## AgNi (P4/mmm), uniaxial strain ∥ [001]: -1.2%
LDA (VWN) results
electronic DOS in a window of about ±0.2 eV centered on the Fermi energy: 1.496 states/eV per atom
average band velocity magnitude at EF: 2.492 10⁵ m/s
spin polarisation of the electronic states near the Fermi level: -50.73 %
maximum spin magnetic moment on a single atom: 0.266 Bohr magnetons

## Sn3TlN (Pm-3m)
DFT-PBE results
lowest optical-branch frequency at the BZ center (negative for an imaginary mode): -237.5 1/cm

## Fe6PdPt (P4/mmm)
DFT-PBEsol results
density ρ: 10.67 g cm⁻³
average nearest-neighbor distance ⟨dNN⟩: 2.595 Å
a-axis length: 3.673 Å
unit-cell parameter c: 7.342 Å
mean Pd-site bond distance (CN = 8): 2.594 Å

## TlI (Fm-3m)
DFT (LDA) results
volume: 39 Å³/atom
experiment: TlI (Pm-3m): volume 36.99 Å³/atom (diffraction)

## SICl (R-3)
DFT-PBEsol results
volume: 36 Å³/atom

## Cs3Cl2Br (Immm)
WC results
CBM effective mass: 0.38 m0

## PtPdGeSi (P21/m)
optB88-vdW results
electronic DOS in a window of about ±0.2 eV centered on the Fermi energy: 0.281 states/eV per atom

## LiPTeO6 (Imma)
MACE-MPA-0 (machine-learned potential) results
volume: 12 Å³/atom